DFT results

r2SCAN run on Tl2CaO2 (P-3m1), spin-restricted finished: mean atomic volume = 19.6 Å^3/atom
r2SCAN run on Mo2SiO6 (P21/c) finished: net spin moment = 0.00 μ_B/atom
r2SCAN run on BaClF5 (P21/m) finished: bulk modulus = 32 GPa
r²SCAN+rVV10 run on Na9ZnFe10Se12S8 (I-4) finished: maximum local magnetic moment = 3.44 μ_B, net magnetization = 0.01 T
r²SCAN+U run on Cr(BF4)F2 (C2/m) finished: mean atomic volume = 12.1 Å^3/atom
r²SCAN+rVV10 run on B11O3S9 (P3) finished: formation energy per atom = -0.92 eV per atom
r2SCAN run on CoFeO3 (R-3) finished: calculated density = 5.81 g/cm^3, signed distance to the hull of all other phases (positive above) = 52 meV atom⁻¹, atomisation energy per atom = 5.04 eV per atom
r²SCAN+rVV10 run on zirconium dicarbonate (P21/c) finished: formation energy per atom = -2.17 eV per atom
r²SCAN, initial state alone run on wurtzite mercury(II) selenide (P63mc), element: Se finished: average Se 3d5/2 binding energy in the initial-state approximation = 53.41 eV, range of initial-state Se 3d5/2 binding energies across sites = 0.00 eV
r²SCAN+U run on MgVO3 (Cmcm) finished: mean atomic volume = 13.9 Å^3/atom [observed: MgVO3 (Cmmm): volume 13.88 Å³/atom (diffraction)]
r2SCAN run on Co4Ni8Zn3Ga (Pm-3m) finished: formation energy per atom = -0.06 eV per atom
r²SCAN+U+rVV10 run on AgFeBr4 (P-42c) finished: mean atomic volume = 31.3 Å^3/atom
r2SCAN run on Co5Pd3 (P4/nmm) finished: calculated density = 10.16 g/cm^3, signed distance to the hull of all other phases (positive above) = 13 meV atom⁻¹, atomisation energy per atom = 4.49 eV per atom, density of states at the Fermi energy = 0.84 per eV per atom
r2SCAN run on NaCaNi2Ti8N12 (C2/m) finished: bulk modulus = 211 GPa
r2SCAN run on MnCoAl (Cmcm), (131) face finished: electron work function = 4.66 eV
r²SCAN+rVV10 run on MoAu5P4 (P4/mmm) finished: maximum local magnetic moment = 0.44 μ_B, net magnetization = 0.00 T, spin polarization ratio at the Fermi energy (absolute value) = 0.00 %, E(lowest non-FM order) − E(FM) = -23 meV per magnetic atom
r²SCAN+U run on CoGaNbO6 (Pc) finished: computed Eg = 0.00 eV
r2SCAN run on Sr2WO4S (P-1) finished: calculated density = 5.20 g/cm^3, signed distance to the hull of all other phases (positive above) = 61 meV atom⁻¹, atomisation energy per atom = 5.96 eV per atom
r2SCAN run on Sc3Fe2CoGe3 (Pnma) finished: net spin moment = 0.00 μ_B/atom
PBEsol run on TiTa2FeCoGeC3 (P4mm) finished: maximum local magnetic moment = 1.13 μ_B, net magnetization = 0.00 T, spin polarization ratio at the Fermi energy (absolute value) = 0.00 %, E(lowest non-FM order) − E(FM) = -10 meV per magnetic atom
r2SCAN run on Ge3SiTe5 (P-3) finished: calculated density = 5.47 g/cm^3, signed distance to the hull of all other phases (positive above) = 10 meV atom⁻¹, atomisation energy per atom = 3.14 eV per atom, density of states at the Fermi energy = 0.20 per eV per atom
r2SCAN run on CoAl2Si (Pna21) finished: mean atomic volume = 13.4 Å^3/atom
r²SCAN+U run on Al2WO6 (Pbcn) finished: mean atomic volume = 9.7 Å^3/atom
r²SCAN+rVV10 run on ZnCr2ZrSe6 (Cm) finished: maximum local magnetic moment = 2.88 μ_B, net magnetization = 0.00 T, E(lowest non-FM order) − E(FM) = -2 meV per magnetic atom
r2SCAN run on In11Sn (P6/mmm) finished: net spin moment = 0.00 μ_B/atom
r2SCAN run on MgTaO (P4/nmm) finished: calculated density = 9.79 g/cm^3, signed distance to the hull of all other phases (positive above) = 95 meV atom⁻¹, atomisation energy per atom = 6.06 eV per atom, density of states at the Fermi energy = 0.39 per eV per atom
the learned potential PET-MAD, at its own relaxed structure and not DFT's run on TiZn2Sn (Fm-3m) finished: volume V after geometry optimisation with a machine-learned force field = 17.17 Å^3/atom, MLIP formation energy (MLIP-relaxed structures) = 0.189 eV per atom, MLIP energy above competing phases (MLIP-relaxed structures) = 433 meV atom⁻¹
r²SCAN+rVV10 run on Y3AlSb4 (Cmmm) finished: mean atomic volume = 28.3 Å^3/atom
r2SCAN run on YAlB4 (P6/mmm) finished: G = 106 GPa, Young's modulus (Y) = 267 GPa
r2SCAN run on Y8CrCo15 (R-3m) finished: calculated density = 7.27 g/cm^3, signed distance to the hull of all other phases (positive above) = 69 meV atom⁻¹, atomisation energy per atom = 4.53 eV per atom, density of states at the Fermi energy = 0.54 per eV per atom
PBEsol run on HfZrCr4 (F-43m) finished: computed Eg = 0.00 eV
r2SCAN run on CuGa2Si2 (P2/c) finished: mean atomic volume = 17.6 Å^3/atom